- tetragonal silver thiogallate: r²SCAN lattice constant a 5.753 Å, lattice constant c 10.394 Å; vs experiment: a = 5.763, c = 10.313 Å (chalcopyrite, single crystal, 298 K, single-crystal x-ray diffraction)
- CeMoO4Cl (Pc): RPBE energy of formation -2.35 eV/atom